Simulation summary

NaGe2N3 in Cmc21, -1.5% uniaxial strain along [010] by GGA-PBE -> a-axis lattice constant 10.01 Å, b 5.762 Å, unit-cell parameter c 5.204 Å, density ρ 4.654 g/cm^3, mean nearest-neighbour (NN) spacing 1.927 Å, shortest Ge–neighbor distance in the first coordination shell 1.814 Å; vs experiment: NaGe2N3 (Cmc21): a = 9.866, b = 5.783, c = 5.122 Å (powder, time-of-flight neutron diffraction, on the paper's own axes)
SrIn2As2 in P63/mmc, -2.4% uniaxial strain along [11-20] by GGA-PBEsol -> lowest ω_opt(Γ) (< 0 if imaginary) 30.02 cm^-1
Pt2Mo-type VNi2 in Immm by r²SCAN (remark: without LO-TO splitting) -> highest phonon wavenumber at q = 0 (without LO–TO splitting) 280 cm^-1
ordered Ge0.5Si2Sn0.5C2 in Imm2, +3% biaxial strain in the (001) plane by r²SCAN (remark: doubtful: the k-mesh, or the interpolation on it, may be too coarse) -> N(E) within ~0.2 eV of E_F 0.127 states/eV per atom
Co2PdPt in P21/m, on the lattice of Co2PdNi by r²SCAN -> N(E) within ~0.2 eV of E_F 0.812 states/eV per atom, spin polarisation near the Fermi level -66.34 %, maximum local spin moment 1.963 Bohr magnetons
CuAu-ordered In0.5Ga0.5Sb by GGA-PBEsol -> energy relative to the P3m1 phase -6.51 meV per atom
NaSnP in P63mc by RPBE -> average electron effective mass 0.28 m0
ZrN (zirconium nitride) in P63/mmc, -1.5% biaxial strain in the (0001) plane, other dimensions held by GGA-PBE (remark: doubtful) -> average Fermi velocity 4.715 10⁵ m/s
InVO4 in Cmmm by r²SCAN -> mean atomic volume 11.2 Å3/atom; vs experiment: InVO4 (Cmcm): volume = 13.53 Å³/atom (diffraction)
NbMoO5 in Amm2, at 4 GPa by CHGNet 0.3.0 (machine-learned potential) -> mean atomic volume 13.8 Å3/atom
ordered Mg0.25Cd0.75Se0.5Te0.5 in P3m1 by PBE+D3 (remark: doubtful: it includes the strain energy of another functional's geometry) -> E_f -0.62 eV per atom
rutile tin dioxide in P42/mnm, -0.8% biaxial strain in the (001) plane by rigid-ion Morse (force field) -> mean atomic volume 11.8 Å3/atom; vs experiment: unstrained SnO2 (P42/mnm): volume = 11.92 Å³/atom (diffraction)